- infinite-layer CaFeO2 (space group P4/mmm), fixed CaCuO2 cell: WC net spin moment 0.79 μB per atom
- LiAuSb (space group P4/nmm), -1% (100) biaxial strain: PBEsol volume 21.7 Å³ per atom
- WO3 (space group Cmcm), +1.5% shear strain between [001] and [100]: r2SCAN calculated band gap E_g 1.70 eV [lab value: unstrained WO3 (P21/c): band gap 2.7 eV (indirect)]
- Zr2TaMoC4 (space group C2/m), -1.5% biaxial strain in the (100) plane: r2SCAN volume 11.5 Å³ per atom
- NaLiY2Se4 (space group Cm): SevenNet-l3i5 (machine-learned potential) volume 24.7 Å³ per atom
- CaWO4 (space group I41/a): r2SCAN volume 13.0 Å³ per atom [lab value: volume 13.02 Å³/atom (298 K, diffraction)]
- B1 aluminum nitride: AM05 modulus of rigidity (Hill average) 229.2 GPa, VRH Young's modulus 533.1 GPa, energy relative to wurtzite 94.93 meV/atom, isotropic Poisson ratio (VRH) 0.163, v_L (polycrystal) 11.75 km/s [lab value: AlN (P63mc): shear modulus 126 GPa (ceramic, hot-pressed), Young's modulus 350 GPa (typical value), Poisson's ratio 0.238 (ceramic, hot pressed, 2 um grains, 1% voids), longitudinal speed of sound 10500 m/s (ceramic)]
- CoRu (space group P3m1): MACE-MPA-0 (machine-learned potential) volume 12.7 Å³ per atom
- FeCoB2 (space group Pmn21), -1% biaxial strain in the (010) plane: PBE net spin moment 0.29 μB per atom
- Co2Ni3Si10 (space group Immm), +2.4% uniaxial deformation along [010]: PBEsol volume 12.8 Å³ per atom
- 2H-tungsten disulfide, -1.5% (0001) biaxial strain: GW (G₀W₀@PBE) calculated band gap E_g 1.52 eV [lab value: unstrained WS2 (P63/mmc): band gap 1.35 eV (indirect)]
- MnSeO3F (space group P21/c): PBE+U largest atomic spin magnetic moment 3.900 μB
- ordered Mg0.5Cd0.5S (space group R-3m): PBE+SOC electron effective mass m* 0.29 m0
- NbW3C2N2 (space group Pmm2), (001) in-plane biaxial strain of +2%, no out-of-plane cell relaxation: r2SCAN D(E) averaged from about 0.2 eV below to about 0.2 eV above E_F 0.234 states/eV per atom, direction-averaged in-plane stress σ_ip (positive for tension) 17.67 GPa
- Zn2HfSnO6 (space group R3): r2SCAN (remark: doubtful: it includes the strain energy of another functional's geometry) ΔH_f -2.38 eV per atom
- theta-alumina, +1% strain along [010], no Poisson relaxation: rigid-ion Morse (force field) strain energy per atom 1.083 meV/atom, stress along the uniaxial loading direction (positive for tension) 3.762 GPa